Calculated properties

formula; space group; system; method; result; measured
tetragonal Pd2EuSi2; I4/mmm; -; DFT-PBEsol; "lattice constant a 4.163 Å; lattice constant c 9.950 Å; density 8.108 g/cm³; mean distance to the nearest neighbour 2.569 Å; shortest distance between two atoms 2.383 Å"; a = 4.16 Å (50 K)
graphite (C); P63/mmc; -; rev-vdW-DF2; "lattice constant a 2.466 Å; lattice constant c 6.608 Å; density 2.293 g/cm³; mean distance to the nearest neighbour 1.424 Å; mean spacing of the layers 3.304 Å"; a = 2.461, c = 6.707 Å (graphite (A9)), density 2.25 g/cm³ (graphite, fibre)
beta-SbO2; C2/c; Ge substituting for Sb (4-fold site), 1 in 12; DFT-PBEsol; "lattice constant a 12.04 Å; lattice constant b 4.869 Å; lattice constant c 5.392 Å; mean distance from the doped site to its 4 nearest neighbours 1.942 Å; change in volume per atom -0.294 %"; -
trigonal VTiHfN3; P-3m1; point defect Zr_{Ti}, with 25% zirconium; DFT-r2SCAN; "lattice constant a 3.086 Å; lattice constant c 14.78 Å; mean distance from the doped site to its 6 nearest neighbours 2.262 Å; change in volume per atom 2.106 %"; -
MoReS2Te2; Imm2; -; DFT-PBE; "lattice constant a 7.068 Å; lattice constant b 7.369 Å; lattice constant c 10.33 Å; density 7.428 g/cm³; mean distance to the nearest neighbour 2.505 Å; shortest distance between two atoms 2.348 Å"; -
trigonal TiTa2C3; P-3m1; point defect Ge_{C} (next to 6 Ta), 1/12 substitution; DFT-PBEsol; "lattice constant a 3.163 Å; lattice constant c 7.718 Å; mean distance from the doped site to its 6 nearest neighbours 2.427 Å; change in volume per atom 5.005 %"; -
HfTiSi2; P21/m; -; DFT (LDA); "lattice constant a 5.067 Å; lattice constant b 3.660 Å; lattice constant c 6.631 Å; density 7.631 g/cm³; mean distance to the nearest neighbour 2.501 Å; β of the conventional cell 91.04 °"; -
wurtzite zinc telluride; P6_3mc; -; DFT-PBEsol; "lattice constant a 4.279 Å; lattice constant c 7.039 Å"; a = 4.31, c = 7.09 Å (wurtzite, 298 K)
tetragonal GaIn4PAs4; I-4m2; -; DFT-PBEsol; "lattice constant a 4.217 Å; lattice constant c 29.82 Å; density 5.383 g/cm³; mean distance to the nearest neighbour 2.564 Å; shortest distance between two atoms 2.496 Å"; -
trigonal WNbSe3Te; P3m1; point defect I_{Se} (site 2 of 3), 1/12 substitution; PBE+D3(BJ); "lattice constant a 3.405 Å; lattice constant c 13.16 Å; mean distance from the doped site to its 3 nearest neighbours 2.810 Å; change in volume per atom 1.985 %"; -
WTaSe4; -; ultrathin sheet; DFT-PBE; "lattice constant a 3.403 Å; lattice constant b 5.903 Å; height between the outermost atoms 3.385 Å"; -
Th2Al; I4/mcm; -; DFT-r2SCAN; "lattice constant a 7.758 Å; lattice constant c 5.626 Å; density 9.634 g/cm³; mean distance to the nearest neighbour 3.099 Å; shortest distance between two atoms 2.813 Å"; a = 7.614, c = 5.857 Å (CuAl2 type), density 9.67 g/cm³ (given as specific gravity)
orthorhombic SRO (SrRuO3); Imma; -; DFT-PBE; "lattice constant a 5.573 Å; lattice constant b 7.885 Å; lattice constant c 5.667 Å"; -
monoclinic Pd3PtGe2Si2; Pm; point defect Pb_{Ge} (site 1 of 2), with 12.5% lead; DFT (LDA); "lattice constant a 5.654 Å; lattice constant b 3.551 Å; lattice constant c 6.120 Å; mean distance from the doped site to its 8 nearest neighbours 2.755 Å; change in volume per atom 2.127 %"; -
monoclinic SnHfSr2O6; C2/m; -; DFT-PBEsol; "lattice constant a 9.916 Å; lattice constant b 5.737 Å; lattice constant c 5.766 Å"; -
trigonal TiSiC2; P3m1; -; DFT-PBEsol; "lattice constant a 3.205 Å; lattice constant c 20.82 Å"; -